Computed values

[GGA-PBEsol] gamma-KNO₃, under 4 GPa: cell volume per atom = 12.6 Å³ per atom; vs expt.: KNO3 (R3m) at ambient pressure: volume = 15.92 Å³/atom (diffraction)
[GGA-PBEsol] TiMoCu2 (P4mm): cell volume per atom = 13.6 Å³ per atom
[PET-OMAD-S (machine-learned potential)] rock-salt MgSe (Fm-3m): cell volume per atom = 20.2 Å³ per atom
[SCAN] PbS (P63/mmc): cell volume per atom = 32.1 Å³ per atom; vs expt.: PbS (Fm-3m): volume = 25.86 Å³/atom (120 K, diffraction)
[r2SCAN meta-GGA] CsO₃Br (R3m): cell volume per atom = 20.1 Å³ per atom
[r2SCAN meta-GGA] TaRu₃ (Pm-3m): cell volume per atom = 14.6 Å³ per atom
[DFT-LDA] KO₃Br (R3m), +1.2% isotropic strain within the (0001) plane: cell volume per atom = 15.3 Å³ per atom; vs expt.: unstrained KO3Br (R3m): volume = 16.95 Å³/atom (diffraction)
[r2SCAN meta-GGA] HfAu₂Sn (Fm-3m): cell volume per atom = 19.7 Å³ per atom